DFT results

Calculations on Te2S3 (I4/mmm) with r2SCAN+rVV10 yield a V/N of 25.4 Å3/atom.
With HSE06, we obtain for (CH3Cl)2(Cl2) (C2/m) a calculated band gap of 4.29 eV.
Experiment gives FeO(OH) (α (goethite), Pnma) an ordered moment of 4 μB (for Fe). Experiment gives FeO(OH) (goethite, Pnma) a saturation magnetisation of 0.0025 T (weak parasitic ferromagnetism, approximate). Calculations on lepidocrocite (FeO(OH)) (Cmc2_1) with r2SCAN+U+rVV10 yield a largest atomic magnetic moment of 3.97 Bohr magnetons, a μ_0M of 0.00 T and an energy change from FM to the most stable non-FM ordering of -106 meV per magnetic atom.
With r2SCAN+rVV10, we obtain for Pd2S (I41/a) a formation energy per atom of -0.29 eV atom⁻¹.
With r2SCAN, we obtain for Ti2ReO6 (P4_2/mnm) a rigidity modulus of 105 GPa and a Young's modulus E of 277 GPa.
With r2SCAN, we obtain for ScTi4Mn2 (I4/mmm) a lowest optical phonon frequency at Γ of 81 cm^-1 and a maximum zone-center phonon frequency without the nonanalytic correction of 262 cm^-1.
With r2SCAN, we obtain for Co4Sn5 (P-3m1) a V/N of 25.2 Å3/atom.
With r2SCAN, we obtain for SrCo2NbN3 (Cmc21) a formation energy per atom of -0.47 eV atom⁻¹.
Calculations on ScFe (Pm-3m) with r2SCAN yield a largest atomic magnetic moment of 2.68 Bohr magnetons, a μ_0M of 0.51 T, a Fermi-level spin polarization magnitude of 64 % and an energy change from FM to the most stable non-FM ordering of 19.3 meV per magnetic atom.
With r2SCAN, we obtain for Ru3B (11-20) (R-3c) a surface formation energy of 2.07 J/m2.
With r2SCAN, we obtain for the (100) surface of Ba3CdZnSc2As2O5 (I-4m2) a surface formation energy of 0.88 J/m2.
With r2SCAN+rVV10, we obtain for IrTeF7 (P2_1/c) a net magnetic moment μ of 0.00 μB/atom.
With r2SCAN, we obtain for Fe13Sn3 (Pm-3m) a formation energy per atom of 0.07 eV atom⁻¹.
Calculations on Ti2Mn3Si (R-3m) (double counting: fixed, bands: pbesol, kelvin: 600) with PBEsol+DMFT at 600 K with a fixed double counting yield a magnetic-ion contribution to the states at the poorer edge of the DMFT gap (0 if there is no gap or a wide band sets it) of 0.00 %.
With r2SCAN, we obtain for K3SnTe3 (C2/m) a rigidity modulus of 8 GPa and a Young's modulus E of 20 GPa.
Calculations on Hf5NbC6 (131) (C2/m) with r2SCAN yield a surface formation energy of 1.77 J/m2.
Calculations on CoRuWTe6 (Pnma) with r2SCAN+rVV10 yield a V/N of 23.1 Å3/atom.
Measurements on YB6 (Pm-3m) find a bulk modulus of 165.9 GPa (cubic CaB6-type, 300 K, synchrotron X-ray diffraction in diamond anvil cell). With the RPA on the bulk modulus (on r2SCAN's orbitals), we obtain for YB6 (Pm-3m) a bulk modulus K calculated within the RPA of 180 GPa.
Calculations on Ti8C5 (R-3m) with r2SCAN yield a rigidity modulus of 122 GPa and a Young's modulus E of 298 GPa.
Calculations on Ca8Co3MnGa4As4O12 (P-42m) with r2SCAN (remark: the magnetic order is undecided) yield a net magnetic moment μ of 0.06 μB/atom.
With HSE06 with spin-orbit coupling, we obtain for Pb2BiO6 (P-3) a SOC-included electronic gap at the HSE06 level of 0.22 eV and an E_inv (HSE06, negative for inverted bands) of 1.22 eV.
Calculations on BaCa2MnPHF4 (103) (P4/nmm) with r2SCAN yield a surface formation energy of 0.59 J/m2.
With r2SCAN+DMFT at 600 K with a fixed double counting, we obtain for L12 Fe3Pt (Pm-3m) (double counting: fixed, bands: r2scan, kelvin: 600) a magnetic-ion contribution to the states at the poorer edge of the DMFT gap (0 if there is no gap or a wide band sets it) of 0.00 % and a mean persistent Fe moment (DMFT) of 1.90 Bohr magnetons.
Calculations on B2SeS2 (Cc) with r2SCAN+rVV10 yield a calculated band gap of 1.64 eV.
Calculations on SO2F2 (Fmm2) with r2SCAN+rVV10 yield a formation energy per atom of -1.67 eV atom⁻¹.
With r2SCAN, we obtain for Ca3ScTiO6 (R-3c) a net magnetic moment μ of 0.00 μB/atom.
With r2SCAN+U, we obtain for KTP-type NaV(PO4)F a V/N of 13.0 Å3/atom.
With r2SCAN+rVV10, we obtain for Nb6Mn6BeGe5 (P-62m) a calculated density of 7.80 g/cm3, an E_coh of 5.19 eV atom⁻¹ and a total density of states (TDOS) at E_F of 0.216 per eV per atom.
With r2SCAN+U, we obtain for Zn7Fe22O40 (P1) a V/N of 10.8 Å3/atom.
With r2SCAN, we obtain for ScZn2Ga (Pnma) a V/N of 16.4 Å3/atom.
With r2SCAN+rVV10, we obtain for BiCrBPTe6 (Pca2_1) a calculated density of 6.83 g/cm3, a signed distance to the hull of all other phases (positive above) of 302 meV/atom, an E_coh of 3.10 eV atom⁻¹ and a total density of states (TDOS) at E_F of 0.36 per eV per atom.
With r2SCAN, we obtain for RhRu2O6 (C2/m) a V/N of 10.4 Å3/atom.